First-principles data

formula; symmetry; system; method; atomic volume [A^3/atom]; measured
BaAgSb; P63/mmc; -; LDA; 29; volume = 30.99 Å³/atom (diffraction)
In2Cd; Fm-3m; -; LDA; 25; -
Al2GaAsSb2; Cm; -; LDA; 26; -
AuSc; Pm-3m; -; PET-OMAD-S (machine-learned potential); 19; volume = 19.14 Å³/atom (diffraction)
B2AsSb; R3m; +1.5% uniaxial strain along [0001]; RPBE; 17; -
CaC2-type YC2; -; -; r²SCAN+SOC; 14; volume = 13.95 Å³/atom (diffraction)
rock-salt YS; Fm-3m; -0.8% biaxial strain in the (001) plane; r2SCAN; 21; unstrained YS (Fm-3m): volume = 20.65 Å³/atom (diffraction)
3R-AlCuO2; -; -; r2SCAN; 10; volume = 10.04 Å³/atom (diffraction)